Computed values

At the r2SCAN+D4 level, smirnite (Bi2O2(TeO3)) shows a bulk modulus B_0 of 51 GPa.
At the r2SCAN level, hexagonal LiYGe (lithium yttrium germanide) (space group P-62m) shows a bulk modulus B_0 of 64 GPa.
According to r2SCAN, LaMg2ZnP3 (space group P63/mmc) has a bulk modulus B_0 of 68 GPa.
At the r2SCAN+rVV10 level, Sr3PdGe3 (space group C2/m) shows a bulk modulus B_0 of 49 GPa.
At the r2SCAN level, monoclinic Cd2Ti3O8 (cadmium titanium oxide) (space group C2/m) shows a bulk modulus B_0 of 156 GPa.
At the PBEsol level, Hf2CoP (space group P21/m) shows a bulk modulus B_0 of 179 GPa.
When Ta0.6W0.4 (alloy, Im-3m) is measured, the bulk modulus is 237.9 GPa (298 K, ultrasonic pulse superposition). According to r2SCAN, Ta3W2 (space group I4/mmm) has a bulk modulus B_0 of 242 GPa.
At the r2SCAN+rVV10 level, rhombohedral YIn2Se4 (yttrium indium selenide) (space group R-3m) shows a bulk modulus B_0 of 32 GPa.
According to r2SCAN+rVV10, wallisite TlPbCuAs2S5 has a bulk modulus B_0 of 27 GPa.
At the r2SCAN+rVV10 level, orthorhombic TmNiSn intermetallic (space group Pnma) shows a bulk modulus B_0 of 107 GPa.
According to r2SCAN, orthorhombic Sc4Ni2In5 intermetallic (space group Pbam) has a bulk modulus B_0 of 79 GPa.
At the r2SCAN+U level, tetragonal chromic arsenate (space group I41md) shows a bulk modulus B_0 of 223 GPa.
According to r2SCAN+U, monoclinic Sr4Cu2O7 (strontium copper oxide) (space group P21/c) has a bulk modulus B_0 of 105 GPa.
At the r2SCAN level, FeTi15S32 (space group C2) shows a bulk modulus B_0 of 51 GPa.
According to r2SCAN+rVV10, Ag16RhSn7Se16S8 (space group Pm) has a bulk modulus B_0 of 44 GPa.
At the r2SCAN+rVV10 level, tetragonal KInTe2 (potassium indium telluride) (space group I4/mcm) shows a bulk modulus B_0 of 22 GPa.